Computed values

PBEsol predicts that Lu2Sn2O7 (Fd-3m) (remark: without LO-TO splitting) has a highest phonon wavenumber at q = 0 (without LO–TO splitting) of 734 cm^-1.

r2SCAN predicts that ordered Sr0.5Ca0.5Cl (R-3m) (remark: without LO-TO splitting) has a highest phonon wavenumber at q = 0 (without LO–TO splitting) of 215 cm^-1.

r2SCAN gives Ti4CuAg (P4/mmm) (remark: without LO-TO splitting) a highest phonon wavenumber at q = 0 (without LO–TO splitting) of 299 cm^-1.

GFN1-xTB (tight binding) predicts that ordered Sn0.5Ge0.2Si0.3 (R3m) (remark: without LO-TO splitting) has a highest phonon wavenumber at q = 0 (without LO–TO splitting) of 361 cm^-1.

SevenNet-l3i5+D3(BJ) (machine-learned potential) predicts that AlFBrI (R3m) (on the lattice of ScFBrI) (remark: without LO-TO splitting) has a highest phonon wavenumber at q = 0 (without LO–TO splitting) of 351 cm^-1.

GFN1-xTB (tight binding) gives InN (+3% shear strain between [1-100] and [0001]) (remark: without LO-TO splitting) a highest phonon wavenumber at q = 0 (without LO–TO splitting) of 432 cm^-1. When InN (F-43m) is measured, the highest zone-centre phonon is 457 cm⁻¹ (film, Raman scattering).

PBEsol+SOC predicts that ordered In0.25Al0.75Sb (P3m1) (remark: without LO-TO splitting) has a highest phonon wavenumber at q = 0 (without LO–TO splitting) of 319 cm^-1.

SevenNet-l3i5 (machine-learned potential) predicts that Ca2ZrO4 (Pbam) (remark: without LO-TO splitting) has a highest phonon wavenumber at q = 0 (without LO–TO splitting) of 600 cm^-1.

HSE06 predicts that Ba2MnO3 (Immm) (on the lattice of Sr2MnO3) (remark: without LO-TO splitting) has a highest phonon wavenumber at q = 0 (without LO–TO splitting) of 543 cm^-1.

PBEsol gives PbB2GeO6 (R-3) (on the lattice of CaB2GeO6) (remark: without LO-TO splitting) a highest phonon wavenumber at q = 0 (without LO–TO splitting) of 1303 cm^-1.

PET-OMAD-S (machine-learned potential) gives Cu2CdGeS2Se2 (Fmm2) (-3.6% biaxial strain in the (001) plane) (remark: without LO-TO splitting) a highest phonon wavenumber at q = 0 (without LO–TO splitting) of 343 cm^-1.

PBEsol predicts that Ba2Au4ZnGaIn2 (C222) (+2% biaxial strain in the (001) plane) (remark: without LO-TO splitting) has a highest phonon wavenumber at q = 0 (without LO–TO splitting) of 156 cm^-1.

PET-OMAD-S (machine-learned potential) gives ordered Sc4ZrZn0.5Hg0.5 (I4/mmm) (-1% uniaxial strain along [110]) (remark: without LO-TO splitting) a highest phonon wavenumber at q = 0 (without LO–TO splitting) of 211 cm^-1.

optB88-vdW predicts that orthorhombic SnSe (Pnma) (+4.5% shear strain between [010] and [100]) (remark: without LO-TO splitting) has a highest phonon wavenumber at q = 0 (without LO–TO splitting) of 175 cm^-1.

PBEsol+D3(BJ)-ATM predicts that Ta2O5 (Cmmm) (+1.5% shear strain between [001] and [100]) (remark: without LO-TO splitting) has a highest phonon wavenumber at q = 0 (without LO–TO splitting) of 861 cm^-1.

MACE-MPA-0 (machine-learned potential) gives TiPt4Al (Cmmm) (on the lattice of TiCu4Al) (remark: without LO-TO splitting) a highest phonon wavenumber at q = 0 (without LO–TO splitting) of 387 cm^-1.

PBEsol predicts that LaAuSeTe (R-3m) (remark: without LO-TO splitting) has a highest phonon wavenumber at q = 0 (without LO–TO splitting) of 173 cm^-1.

PBEsol gives Rh2Cu3 (R-3m) (+1.5% biaxial strain in the (0001) plane) (remark: without LO-TO splitting) a highest phonon wavenumber at q = 0 (without LO–TO splitting) of 259 cm^-1.

optPBE-vdW predicts that CaNaSCl (R3m) (remark: without LO-TO splitting) has a highest phonon wavenumber at q = 0 (without LO–TO splitting) of 280 cm^-1.

SevenNet-l3i5 (machine-learned potential) gives LaAlF6 (Fm-3m) (remark: without LO-TO splitting) a highest phonon wavenumber at q = 0 (without LO–TO splitting) of 607 cm^-1.

PBEsol predicts that InAl2PAs2 (P3m1) (+2% uniaxial strain along [0001]) (remark: without LO-TO splitting) has a highest phonon wavenumber at q = 0 (without LO–TO splitting) of 402 cm^-1.

r2SCAN gives Cd2SnSSe2 (P3m1) (remark: without LO-TO splitting) a highest phonon wavenumber at q = 0 (without LO–TO splitting) of 223 cm^-1.

HSE06 gives Zr2TiMo3N6 (P312) (remark: without LO-TO splitting) a highest phonon wavenumber at q = 0 (without LO–TO splitting) of 640 cm^-1.

PBEsol predicts that FeMn4Ge3 (P4/mmm) (remark: without LO-TO splitting) has a highest phonon wavenumber at q = 0 (without LO–TO splitting) of 276 cm^-1.

PBEsol predicts that Zr6PtSb2 (P-62m) (+3.6% biaxial strain in the (11-20) plane, other dimensions held) (remark: without LO-TO splitting) has a highest phonon wavenumber at q = 0 (without LO–TO splitting) of 204 cm^-1.

LDA gives Zr2Ge (I4/mcm) (remark: without LO-TO splitting) a highest phonon wavenumber at q = 0 (without LO–TO splitting) of 269 cm^-1.

HSE06 predicts that CdZrSeO6 (P312) (remark: without LO-TO splitting) has a highest phonon wavenumber at q = 0 (without LO–TO splitting) of 718 cm^-1.

PET-OMat-S (machine-learned potential) predicts that LiNbTeO6 (R3) (remark: without LO-TO splitting) has a highest phonon wavenumber at q = 0 (without LO–TO splitting) of 842 cm^-1.

PET-OMat-S (machine-learned potential) predicts that FeNi2Cu (P4/mmm) (on the lattice of FePd2Cu) (remark: without LO-TO splitting) has a highest phonon wavenumber at q = 0 (without LO–TO splitting) of 189 cm^-1.

r2SCAN predicts that AgAuSn8 (C222) (+2% biaxial strain in the (100) plane, other dimensions held) (remark: without LO-TO splitting) has a highest phonon wavenumber at q = 0 (without LO–TO splitting) of 122 cm^-1.

vdW-DF3-opt2 gives wolframite-type MgMoO4 (remark: without LO-TO splitting) a highest phonon wavenumber at q = 0 (without LO–TO splitting) of 878 cm^-1.

r2SCAN gives ordered InP0.5Sb0.5 (R3m) (remark: without LO-TO splitting) a highest phonon wavenumber at q = 0 (without LO–TO splitting) of 310 cm^-1.